With HSE06@PBE, we obtain for WSSe (P3m1, no. 156) a calculated smallest direct gap of 1.836 eV. In the lab, WSSe (alloy, P63/mmc) shows an optical gap of 1.77 eV (1 layer, micro-photoluminescence peak).
With DFT-LDA, we obtain for In3AlSb3As (Pmmm) a density of states within about 0.2 eV of the Fermi level of 0.517 states/eV per atom.
With DFT (PBE), we obtain for RuNiPtAl2 (I4mm, no. 107) a density of states within about 0.2 eV of the Fermi level of 1.153 states/eV per atom.
Calculations on rhombohedral BiFeO3 (R3c) (at 3 GPa) with DFT (PBE) yield a lattice constant a of 5.594 Å, a lattice constant c of 13.80 Å, a density of 8.337 g/cm³, a mean distance to the nearest neighbour of 2.031 Å, a shortest distance from Fe to its first shell of neighbours of 1.960 Å and a longest distance from Fe to its first shell of neighbours of 2.130 Å. Experiment gives BiFeO3 (rhombohedral R3c) at ambient pressure a density of 8.33 g/cm³ (powder, X-ray density, XRD Rietveld). Experiment gives BiFeO3 (rhombohedral perovskite, R3c) at ambient pressure a = 5.56, c = 13.75 Å (298 K, X-ray diffraction).
With DFT (PBEsol), we obtain for ErNbO2 (R-3m) a net magnetic moment of 0.6 μB/atom.
Calculations on double perovskite Sr2AlSbO6 with r2SCAN meta-GGA yield a volume of 12 Å³/atom.
Calculations on wurtzite GaN (P63mc) with DFT (PBE) yield a bulk modulus of 172 GPa. Measurements on GaN (P63mc) find a bulk modulus of 204 GPa (300 K).
Calculations on Ba2LaNbO6 (C2/m, no. 12) (ε_biax = +0.75% in the (010) plane) with r2SCAN meta-GGA yield a volume of 16 Å³/atom. In the lab, unstrained Ba2LaNbO6 (C2/m) shows a volume of 16.10 Å³/atom (diffraction).
Calculations on ordered Ge0.125Si0.875 (P-4m2, no. 115) with PET-OMat-S (machine-learned potential) yield a bulk modulus of 84 GPa.
With HSE06 hybrid DFT, we obtain for a sheet of MoSe2 an ionization energy of 5.7 eV.
Calculations on Mg5Se2Te3 (Cm) with r2SCAN+D4 (remark: doubtful: it includes the strain energy of another functional's geometry) yield a formation energy of -1.2 eV/atom.
With r2SCAN meta-GGA, we obtain for CdMgZn2Se2Te2 (Cmm2) a formation energy of -0.8 eV/atom.
With mBJ, we obtain for KNaMgF4 (I4mm, no. 107) (ε_biax = -1.2% in the (001) plane) (remark: doubtful) a hole mass (harmonic mean over directions) of 6.668 m_e.
Calculations on InTe (Fm-3m) with PBE+D3(BJ) yield a volume of 30 Å³/atom. In experiments on InTe (Fm-3m), the volume is 29.22 Å³/atom (diffraction).
Calculations on ZrSi6C7 (R3m) with DFT (PBE) yield a mean electron effective mass of 0.84 m_e.
Calculations on Fe2Co5Ni (P4/mmm, no. 123) (uniaxially strained by +2% along [001]) with PET-OMat-S (machine-learned potential) yield a volume of 11 Å³/atom.